Calculated properties

compound, symmetry, case, method, result, lab value
tetragonal Hf2GeSiO8, #82, -, DFT-PBE, a-axis length 4.830 Å; cell parameter along the c axis 10.61 Å, -
orthorhombic TiNiSi, #62, -, DFT-PBE, a-axis length 6.159 Å; b-axis lattice constant 3.662 Å; cell parameter along the c axis 7.031 Å; crystallographic density D_x 5.639 g/cm3; mean nearest-neighbour distance 2.401 Å; minimum nearest-neighbour distance 2.309 Å, "a = 6.148, b = 3.67, c = 7.017 Å (diffraction, on the paper's own axes)"
Ti3WCN, Imm2, -, DFT-PBE, a-axis length 4.144 Å; b-axis lattice constant 4.284 Å; cell parameter along the c axis 8.707 Å, -
Y2Ru3Ni, R-3m, -, DFT-PBEsol, a-axis length 5.180 Å; cell parameter along the c axis 12.85 Å, -
tetragonal Ti2CuAl, #123, -, DFT-PBEsol, a-axis length 2.782 Å; cell parameter along the c axis 15.24 Å, -
rhombohedral AlInO3, #161, "Zn at the In position (Zn_In), sublattice concentration 1/8", DFT-PBEsol, a-axis length 5.121 Å; cell parameter along the c axis 13.32 Å; average distance from the impurity site to the 6 nearest atoms 2.143 Å; relative change in volume per atom -0.841 %, -
ferroelectric orthorhombic HfO2, -, -, DFT-r2SCAN, a-axis length 5.222 Å; b-axis lattice constant 5.008 Å; cell parameter along the c axis 5.037 Å, -
orthorhombic GeSe, -, -, rev-vdW-DF2, a-axis length 11.02 Å; b-axis lattice constant 3.888 Å; cell parameter along the c axis 4.404 Å; crystallographic density D_x 5.334 g/cm3; mean nearest-neighbour distance 2.588 Å; avg. interlayer spacing 5.511 Å, "a = 4.44, b = 3.86, c = 10.81 Å (orthorhombic layered, on the paper's own axes), density = 5.6 g/cm³"
rhombohedral HfTiC2, #166, -, DFT (LDA), a-axis length 3.139 Å; cell parameter along the c axis 15.30 Å; crystallographic density D_x 9.557 g/cm3; mean nearest-neighbour distance 2.197 Å; minimum nearest-neighbour distance 2.178 Å, -
monoclinic WMoTe4, #11, "Bi at the Te position (Bi_Te) (site 3 of 4), sublattice concentration 1/16", PBE+D3(BJ), a-axis length 6.303 Å; b-axis lattice constant 3.480 Å; cell parameter along the c axis 13.37 Å; average distance from the impurity site to the 3 nearest atoms 2.856 Å; relative change in volume per atom -0.354 %, -
tetragonal YRu2Si2, #139, -, DFT-r2SCAN, a-axis length 4.168 Å; cell parameter along the c axis 9.534 Å, "a = 4.158, c = 9.546 Å (ThCr2Si2-type body-centered tetragonal, quoted experimental structure)"
orthorhombic Li4MoCrO8, #38, -, DFT-PBEsol, a-axis length 6.290 Å; b-axis lattice constant 5.806 Å; cell parameter along the c axis 8.540 Å, -
SnPtSSe3, Pm, "Al substituting for Sn, 12.5% Al", r²SCAN+D3(BJ), a-axis length 5.569 Å; b-axis lattice constant 3.734 Å; cell parameter along the c axis 6.425 Å; average distance from the impurity site to the 6 nearest atoms 2.539 Å; relative change in volume per atom -2.381 %, -
rock salt AgCl, #225, "Mg at the Ag position (Mg_Ag), sublattice concentration 1/16", DFT-PBE, a-axis length 5.639 Å; average distance from the impurity site to the 6 nearest atoms 2.547 Å; relative change in volume per atom 1.758 %, -
rhombohedral Pb4S3Se, #166, "As at the S position (As_S) (site 2 of 2), sublattice concentration 1/12", DFT-PBE, a-axis length 4.274 Å; cell parameter along the c axis 42.11 Å; average distance from the impurity site to the 6 nearest atoms 2.986 Å; relative change in volume per atom -0.252 %, -
Ga5As4Sb, Cm, "Se substituting for As (site 2 of 4), 1 in 12", DFT (LDA), a-axis length 7.072 Å; b-axis lattice constant 4.076 Å; cell parameter along the c axis 16.58 Å; average distance from the impurity site to the 4 nearest atoms 2.562 Å; relative change in volume per atom 0.968 %, -